{"compound": "tetragonal Sr2RuTaO6", "space_group": "P4/mmm", "method": "r2SCAN", "density of states within about 0.2 eV of the Fermi energy [states/eV per atom]": 0.191, "spin polarisation near the Fermi level [%]": -82.64, "largest atomic spin magnetic moment [μB]": 0.818}
{"compound": "orthorhombic Ti2WGe6", "space_group": "C222", "system": "-3% biaxial strain in the (001) plane", "method": "r²SCAN+rVV10", "density of states within about 0.2 eV of the Fermi energy [states/eV per atom]": 0.295}
{"compound": "rhombohedral ZrNbO4", "space_group": "R-3m", "system": "-2.25% uniaxial strain along [11-20], other dimensions held", "method": "PBEsol", "density of states within about 0.2 eV of the Fermi energy [states/eV per atom]": 0.888, "energy difference ΔE with respect to the unstrained lattice [meV per atom]": 6.583, "uniaxial stress (tension positive) [GPa]": -8.474}
{"compound": "tetragonal Sr2RuO2S2", "space_group": "I4/mmm", "method": "PBE", "density of states within about 0.2 eV of the Fermi energy [states/eV per atom]": 0.470, "spin polarisation near the Fermi level [%]": -43.54, "largest atomic spin magnetic moment [μB]": 1.249}
{"compound": "PtSn4", "space_group": "Ccce", "system": "+1.5% biaxial strain in the (001) plane, other dimensions held", "method": "PBEsol", "density of states within about 0.2 eV of the Fermi energy [states/eV per atom]": 0.382, "energy difference ΔE with respect to the unstrained lattice [meV per atom]": 4.851, "mean in-plane stress (negative in compression) [GPa]": 2.025}
{"compound": "hexagonal Fe3Sn", "space_group": "P63/mmc", "system": "spins alternating (0001) planes", "method": "BLYP", "density of states within about 0.2 eV of the Fermi energy [states/eV per atom]": 1.002, "largest atomic spin magnetic moment [μB]": 2.234, "energy relative to the ferromagnetically initialized state [meV per Fe atom]": 182.8, "measured": "Fe3Sn (P63/mmc): ordered moment 2.2 μB (for Fe, saturation magnetisation)"}
{"compound": "monoclinic TaSnTe4", "space_group": "P2/m", "method": "PBE+D3(BJ)", "density of states within about 0.2 eV of the Fermi energy [states/eV per atom]": 0.425}
{"compound": "orthorhombic Pb2SiC", "space_group": "Pmm2", "system": "-3.6% uniaxial strain along [001], other dimensions held", "method": "SCAN", "density of states within about 0.2 eV of the Fermi energy [states/eV per atom]": 0.326, "average vF [10⁵ m/s]": 9.485}